Simulation summary

compound  symmetry  system  functional  result  experimental value
CsAu2Cd2  I4/mmm  (001) surface  r²SCAN+rVV10  surface energy 0.52 J/m2  -
ReTcTeTi  P4/nmm  -  HSE  calculated band gap 0.00 eV  -
Rb5HoO4  Pmmn  -  r²SCAN+rVV10  largest acousto-optic figure of merit for longitudinal sound 3.70 10⁻¹⁵ s³/kg; largest Brillouin figure n⁷p²/ρv 54.2 10⁻⁹ m² s/kg; change of the mean refractive index with pressure 7.49 10⁻³ per GPa  -
Mg2Pt4Sn5Zr4  R3m  temperature: 300  Boltzmann equation in PET-MAD, on a structure that the potential relaxed and DFT didn't  mean width of the phonons, as a share of their frequency, at 300 K by the Boltzmann equation in a learned potential 1.56 %; share of the lattice thermal conductivity that is tunnelling between modes at 300 K by the Boltzmann equation in a learned potential 5.62 %; share of the heat-carrying phonons' scattering that is by four-phonon collisions at 300 K by the Boltzmann equation in a learned potential 7.0 %; free path beyond which half of the heat is carried at 300 K by the Boltzmann equation in a learned potential 36.5 nm  -
LiFe5O8  P4332  -  r²SCAN  net moment 0.36 μB/atom  saturation moment per atom 0.34 μB (absolute saturation, 0 K)
AsCd4In8P15Sn4(3 2 -1) slab  Cm  -  r²SCAN+rVV10  surface energy 0.84 J/m2  -
Au3Hg  Pmma  -  r²SCAN  spin polarisation of the current, negative for the minority spin 0.00 %; lowest plasma frequency of any direction 5.10 eV; highest plasma frequency of any direction 6.80 eV; resistivity times mean free path 14.8 10⁻¹⁶ Ω m²; resistivity times mean free path, along the best axis 12.6 10⁻¹⁶ Ω m²; resistivity times mean free path, along the worst axis 17.9 10⁻¹⁶ Ω m²  -
ClHf3N3O  R-3m  -  r²SCAN  bulk modulus 65 GPa  -
B3Be2C2N7  P1  -  HSE  calculated band gap 3.77 eV  -
Pb3La2Sn3S12  Pmc21  -  HSE  assured density-of-states mass of the electrons in HSE06 0.28 mₑ; least vertical distance from the electrons' band to the next, near its edge, in HSE06, up to 5 eV 0.33 eV; limited density-of-states mass of the electrons in HSE06 0.28 mₑ  -
cinnabar-type HgSe  -  temperature: 300  Boltzmann equation in r²SCAN+rVV10  mean lattice thermal conductivity at 300 K by the Boltzmann equation in r2SCAN 0.67 W/(m K); lattice thermal conductivity in its worst direction at 300 K by the Boltzmann equation in r2SCAN 0.59 W/(m K); ratio of the best direction's lattice thermal conductivity to the worst's at 300 K by the Boltzmann equation in r2SCAN 1.40; mean width of the phonons, as a share of their frequency, at 300 K by the Boltzmann equation in r2SCAN 4.13 %; share of the lattice thermal conductivity that is tunnelling between modes at 300 K by the Boltzmann equation in r2SCAN 14.08 %  HgSe (F-43m): thermal conductivity 0.01 W/(cm K) (300 K, lattice part)
Be2Ni3Si4  Imm2  -  r²SCAN  logarithmic mean energy of the phonons that couple in r2SCAN 22.0 meV; London penetration depth without defects in r2SCAN 37 nm; coherence length without defects in r2SCAN 124 nm; spread of the superconducting gap over the Fermi surface in r2SCAN 34 %; product of λ and the phonons' mean square energy in r2SCAN 628 meV²; depairing current density without defects 59 MA/cm²  -
ZnGa2SnP4  I-4  -  r²SCAN  electronic permittivity by r2SCAN 9.95  -
Sc2O3  C2/m  -  r²SCAN0  energy of formation -3.87 eV/atom  Sc2O3 (Ia-3): formation enthalpy -1906.7 kJ/mol (298 K)
Bi2Te4V  R-3m  -  r²SCAN+rVV10  lowest optical vibration 28 cm⁻¹  -
Al5CsMg5Te14Zn  P1  -  r²SCAN  density 4.22 g/cm³; cohesive energy 3.16 eV/atom  -
NbRu2Ti  Fm-3m  -  anisotropic Eliashberg theory in PBEsol  superconducting temperature by anisotropic Eliashberg theory 18.5 K  -
Cu3ScSe3  R-3  -  HSE  calculated band gap 1.65 eV  -
L11 CoPt(01-15) slab  -  -  r²SCAN  surface energy 1.92 J/m2  -
Be4Cu3Pt  I4/mmm  -  r²SCAN  ratio of the second-greatest to the greatest of the three principal plasma energies 1; share of sunlight that a flat surface absorbs 16 %; transmittance of daylight through a film 10 nm thick 47 %; plasmonic quality −ε1/ε2 at 800 nm 3.39; reflectance at 800 nm 91 %; contrast of the reflectance between polarisations at 800 nm 0 points  -
Cs2Mo3Se6W3  P-6  -  r²SCAN+rVV10  bulk modulus 37 GPa  -
AuS2Y  R-3m  carriers: holes  a model fitted to full electron-phonon transport (PBEsol, on bands fitted to HSE06's, with spin-orbit coupling)  best power factor with holes, as a mean over directions, by a model fitted to full matrix elements 3.1 μW/(cm K²)  -
MoN4V3  Fmm2  -  r²SCAN  phonon-limited resistivity at 300 K 11.1 μΩ cm  -
W2Re4Ir  Cmcm  -  Meep, on r²SCAN  wire-grid extinction ratio at 365 nm 42.9 dB; wire-grid transmittance at 365 nm 63 %  -
Bi4O11PbTa2Te  P2/c  -  r²SCAN  energy of formation -1.91 eV/atom  -
As4Cd2SiSn  I-4  -  r²SCAN+rVV10  density 5.41 g/cm³; energy above competing phases 2 meV/atom; cohesive energy 3.08 eV/atom  -
BaCu2O4  C2/m  temperature: 300  r²SCAN+U  lattice thermal conductivity along c at 300 K by the Boltzmann equation in r2SCAN+U 2.98 W/(m K)  -
Se2Si  I-42d  -  r²SCAN  volume 26.5 Å³/atom  Se2Si (Ibam): volume 28.25 Å³/atom (diffraction)
Ag6Cu2Si2Zn3  Pmma  -  r²SCAN  energy above competing phases 70 meV/atom; states at Fermi level 0.24 per eV per atom  -
Hf5N8Sc2  I4/mmm  -  r²SCAN  bulk modulus 233 GPa  -
Ag3Au3Ta2Te8  R3m  temperature: 300, bands: hse06, carriers: holes, doping: 19  AMSET without the carriers' screening of phonons (r²SCAN's bands fitted to HSE06's, with spin-orbit coupling)  mobility of holes at 300 K by AMSET 196 cm²/(V s); mobility of holes at 300 K by AMSET along the second-best axis 198 cm²/(V s); share of polar phonons in the pure crystal's scattering of holes at 300 K 91 %; rate at which polar phonons scatter holes in the pure crystal at 300 K 19.6 per ps; mobility with 10¹⁹ holes per cm³ at 300 K by AMSET 101 cm²/(V s); conductivity with 10¹⁹ holes per cm³ at 300 K by AMSET 162 S/cm  -
Ni2RhIr2  Cm  -  r²SCAN+rVV10  shear modulus 153 GPa; Young's modulus 394 GPa  -